BaCd<sub>2</sub>Sb<sub>2</sub> (space group No. 164) (fixed BaCd<sub>2</sub>As<sub>2</sub> cell) was studied in DFT (PBEsol), where its C<sub>11</sub> equals 125.0 GPa, its C<sub>12</sub> equals 75.39 GPa, its C<sub>13</sub> equals 63.85 GPa, its C<sub>33</sub> equals 105.2 GPa and its C<sub>44</sub> equals -2.54 GPa.
Within HSE06@PBE, rocksalt zinc monoxide is found to have a calculated bandgap energy of 2.58 eV. Experiment gives ZnO (hexagonal) a band gap of 3.3 eV (298 K, direct, approximate).
Within DFT (r2SCAN), SrVP<sub>2</sub> (space group No. 64) is found to have a DOS within ~0.4 eV of E<sub>F</sub> of 0.474 states/eV per atom.
HfZrTa<sub>3</sub>NbC<sub>6</sub> (space group No. 8) (under uniaxial strain of +2.25% in the [001] direction, other dimensions fixed) was studied in DFT (PBEsol), where its DOS within ~0.4 eV of E<sub>F</sub> equals 0.306 states/eV per atom, its E<sub>strained</sub> − E<sub>unstrained</sub> equals 9.644 meV atom⁻¹ and its uniaxial stress (+ tensile, − compressive) equals 12.10 GPa.
In<sub>2</sub>SeS (space group No. 2) was studied in PBE+D3(BJ), where its theoretical density equals 5.741 g/cm3, its mean NN distance equals 2.600 angstrom, its length of lattice vector a equals 5.998 angstrom, its lattice parameter b equals 6.005 angstrom and its lattice parameter c equals 11.70 angstrom.
Within DFT (PBE), AgSbSn<sub>2</sub>O<sub>6</sub> (space group No. 146) is found to have a formation energy from the elements of -1.23 eV atom⁻¹.
Within DFT (r2SCAN), HgZn3S4 (space group P3m1) (+1.5% biaxial strain in the (0001) plane) is found to have a hole effective mass (harmonic mean over directions) of 0.454 m_0.
lanthanum orthoborate (LaBO<sub>3</sub>) (space group No. 62) was studied in DFT (PBEsol), where its volume equals 12.1 Å3/atom. Experimentally, it has a volume of 12.39 Å³/atom (296 K, diffraction).
ThPt<sub>2</sub>Ge<sub>2</sub> (space group No. 129) (under biaxial strain of +2% in the (001) plane) was studied in DFT (r2SCAN), where its DOS within ~0.2 eV of E<sub>F</sub> equals 0.383 states/eV per atom and its mean in-plane stress σ<sub>∥</sub> (positive = tensile) equals 3.270 GPa.
anatase hafnium(IV) oxide (space group No. 141) was studied in SevenNet-0 (machine-learned potential), where its C<sub>44</sub> equals 30.06 GPa, its Poisson's ratio (Hill) equals 0.374, its polycrystalline P-wave velocity equals 5.397 km/s, its shear sound speed (polycrystalline) equals 2.422 km/s and its θ<sub>D</sub> from elastic constants equals 335.7 K. In the lab, HfO2 (P21/c) shows a Debye temperature of 484 K (polycrystal, from elastic constants, from sonic-resonance elastic moduli). In the lab, HfO2 (phase not stated) shows a Poisson's ratio of 0.25 (bulk value).
ZnSn<sub>4</sub>S<sub>5</sub> (space group No. 139) was studied in DFT (PBE), where its volume equals 25.2 Å3/atom.
Within PW91, rocksalt tantalum(IV) carbide (P = 3 GPa) is found to have a DOS within ~0.2 eV of E<sub>F</sub> of 0.313 states/eV per atom and a Fermi velocity averaged over the Fermi surface of 9.626 10⁵ m/s.